DFT results

SevenNet-0 (machine-learned potential) run on WTa2 (space group P-3m1, trigonal) finished: heat of formation = -0.14 eV per atom
PET-OMat-S (machine-learned potential) run on TaNb2C3 (space group P-3m1, trigonal) finished: heat of formation = -0.56 eV per atom
DFT-PBEsol run on HfTiO4 (space group I41/amd) finished: heat of formation = -3.31 eV per atom [experimental value: HfTiO4 (orthorhombic alpha-PbO2 type, disordered, Pbcn): formation enthalpy = -2034 kJ/mol (powder, 298 K, oxide-melt solution calorimetry with tabulated oxide enthalpies)]
AM05 run on WSiC2 (space group P-4m2, tetragonal) (remark: doubtful: it includes the strain energy of another functional's geometry) finished: heat of formation = 0.48 eV per atom
DFT-PBEsol run on NiCu2Al3 (space group P4/mmm, tetragonal) finished: heat of formation = -0.37 eV per atom
DFT (r2SCAN) run on CoRhAl3 (space group P3m1, trigonal) finished: heat of formation = -0.61 eV per atom
PBE+rVV10L run on Ti2VCN2 (space group I4mm, tetragonal) (remark: doubtful: it includes the strain energy of another functional's geometry) finished: heat of formation = -1.31 eV per atom
DFT-PBE run on tantalum diarsenide (TaAs2) (space group I4/mmm, tetragonal) finished: heat of formation = -0.24 eV per atom
DFT-PBEsol run on strontium disilicide (SrSi2) (space group P6/mmm, hexagonal) finished: heat of formation = -0.38 eV per atom [experimental value: SrSi2 (I41/amd): formation enthalpy = -120.9 kJ/mol (298 K, Knudsen effusion mass spectrometry and weight loss)]
DFT-PBE run on ordered RuGe0.5Si0.5 (space group Fm-3m, cubic) (remark: doubtful: it includes the strain energy of another functional's geometry) finished: heat of formation = -0.36 eV per atom
PET-OMat-S (machine-learned potential) run on CdZn2Te3 (space group I-4m2, tetragonal) finished: heat of formation = -0.46 eV per atom
DFT-PBEsol run on TiRuCN (space group P3m1, trigonal) finished: heat of formation = -0.26 eV per atom